crystal	symmetry	case	theory	remark	result	observed
Hf₂ZrS₅Se	#156	biaxially strained by -0.75% in the (0001) plane	PBE+D3(BJ)	-	strain energy 1.423 meV/atom; mean in-plane stress σ∥ (positive = tensile) -1.250 GPa	-
HfSi₂O₆	#21	biaxially strained by -0.8% in the (100) plane	WC	-	strain energy 0.936 meV/atom; mean in-plane stress σ∥ (positive = tensile) -1.094 GPa	-
Sr3Hf2SnO9	P-3m1	-	GGA-PBEsol	-	volume 13.6 Å³/atom	-
ordered KCl₀.₅Br₀.₅	#166	biaxially strained by +0.5% in the (0001) plane	r2SCAN+D3(BJ)	-	strain energy 0.081 meV/atom; mean in-plane stress σ∥ (positive = tensile) 0.118 GPa	-
ordered W₀.₅Mo₀.₅O₃	#74	[010], [001] shear strain component = +3.6%	r²SCAN	-	strain energy 3.056 meV/atom; shear stress τ 1.927 GPa	-
InAlPBi	#156	-	PBE+D3	-	volume 28.8 Å³/atom	-
pyrite-type RuS₂	#205	(001) plane strained biaxially by +1.5%, remaining dimensions unchanged	GGA-PBEsol	-	strain energy 10.03 meV/atom; mean in-plane stress σ∥ (positive = tensile) 7.180 GPa	-
Hg4S3Te	P3m1	-	PET-MAD-S 1.6 (machine-learned potential)	-	volume 28.3 Å³/atom	-
CuWO₄	#2	-	mBJ	-	highest spin magnetic moment among all atomic sites 0.811 μ_B	ordered moment 0.67 μB (for Cu)
Ti₂VS₂Se₄	#156	+0.75% [11̄00] uniaxial strain	PBE+D3(BJ)	-	volume 19.2 Å³/atom	-
Ag₂Ta₈O₂₁	#12	-	GGA-PBEsol	-	enthalpy of formation -2.63 eV atom⁻¹	-
brookite TiO₂	#61	-	GGA-PBEsol	-	calculated E_gap 2.29 eV	band gap 3.0 eV (brookite)
In₂Ga₂P₃As	#160	-	RPBE	-	volume 25.5 Å³/atom	-
wurtzite BeTe	#186	biaxially strained by +1.5% in the (0001) plane	RPBE	-	calculated minimum vertical band gap 2.539 eV	unstrained BeTe (F-43m): smallest direct gap 4.1 eV (298 K)
SnSi₃C₂Ge₂	#8	biaxially strained by -1% in the (001) plane	r²SCAN	-	volume 16.2 Å³/atom	-
LaYPt₄Ga₄	#99	at 8 GPa	GGA-PBEsol	-	volume 17.5 Å³/atom	-
Heusler AuCuZn₂	-	ε = +2% along [111], all other strain components zero	GGA-PBE	-	mean NN distance 2.672 angstrom; shortest Au–neighbor distance in the first coordination shell 2.681 angstrom; longest Au–X distance (X = first-shell neighbor) 2.705 angstrom	-
ordered Ge₀.₅Si₂.₅N₄	#6	-1% [100] uniaxial strain	GGA-PBE	-	mh* (harmonic average over directions) 1.105 m0; strain energy 1.076 meV/atom; uniaxial stress (+ tensile, − compressive) -2.792 GPa	-
Hg2Zn6S7Se	P3m1	-2% biaxial strain in the (11-20) plane	SevenNet-0 (machine-learned potential)	-	strain energy 5.454 meV/atom; mean in-plane stress σ∥ (positive = tensile) -1.943 GPa	-
CrW3C2N2	Fmm2	+1.2% biaxial strain in the (001) plane	GGA-PBEsol	-	longest N–X distance (X = first-shell neighbor) 2.199 angstrom; out-of-plane strain normal to (001) -0.650 %	-
ordered Zr₀.₅Ti₀.₅O₂	#7	-0.75% [100] uniaxial strain	GGA-PBEsol	-	strain energy 0.519 meV/atom; uniaxial stress (+ tensile, − compressive) -1.848 GPa	-
ordered InSe₀.₂₅S₀.₇₅	#6	-	GGA-PBEsol	doubtful: the k-points may have missed a band edge, or a crossing of bands	average electron effective mass 0.31 m0	-
Cr₃MnSi₄	#146	biaxially strained by +0.8% in the (0001) plane	LDA	doubtful	net spin moment 0.12 μ_B/atom	-
O3-NiO₂	-	biaxially strained by +2.4% in the (0001) plane	LDA	-	volume 10.4 Å³/atom	-